In5P4Sb (R3m), ε_biax = -1% in the (0001) plane
functional: DFT-PBEsol
atomic volume: 26.7 Å³/atom

β-quartz silica, uniaxial strain ε = +0.5% along [0001]
functional: DFT-PBE
atomic volume: 14.0 Å³/atom
expt.: unstrained SiO2 (P6222): volume = 13.23 Å³/atom (diffraction)

WHf5Cr2N8 (Cm)
functional: DFT-PBEsol
remark: not the ground state
atomic volume: 10.7 Å³/atom

Zr3HfO8 (P4/mmm)
functional: DFT (LDA)
atomic volume: 10.5 Å³/atom

tin dioxide (P6_222)
functional: PET-OMAD-S (machine-learned potential)
atomic volume: 22.5 Å³/atom
expt.: SnO2 (P42/mnm): volume = 11.91 Å³/atom (diffraction)

CoAg2Cu5 (P3m1)
functional: PET-OMat-S (machine-learned potential)
atomic volume: 13.4 Å³/atom

CuPt-ordered InAlP2 (R3m)
functional: GFN1-xTB (tight binding)
atomic volume: 23.8 Å³/atom

ScV2N2Br (P-6m2), +3% uniaxial strain along [1-100]
functional: DFT-PBEsol
atomic volume: 12.9 Å³/atom

2H-silicon
functional: PET-OMat-S (machine-learned potential)
atomic volume: 20.4 Å³/atom
expt.: Si (Fd-3m): volume = 20.02 Å³/atom (diffraction)

tantalum phosphide (P-6m2), ε_biax = -2.25% in the (11-20) plane
functional: PET-OMat-S (machine-learned potential)
atomic volume: 15.6 Å³/atom

NaAuBr2 (R-3m), 2 GPa
functional: DFT-PBEsol
atomic volume: 23.1 Å³/atom

Cu3Au-type Ni3Pt
functional: DFT-r2SCAN
atomic volume: 11.9 Å³/atom

AgInCuSn (Pm), uniaxial strain ε = -1% along [001]
functional: DFT-PBEsol
atomic volume: 19.5 Å³/atom

Hf3Ti2NbN6 (Amm2), uniaxial strain ε = +4.5% along [100]
functional: DFT-PBEsol
atomic volume: 11.0 Å³/atom

Fe3Co2Mn (P-3m1)
functional: DFT-PBEsol
atomic volume: 11.0 Å³/atom

rock-salt LiBr (Fm-3m)
functional: DFT-PBE
atomic volume: 21.2 Å³/atom
expt.: volume = 20.81 Å³/atom (diffraction)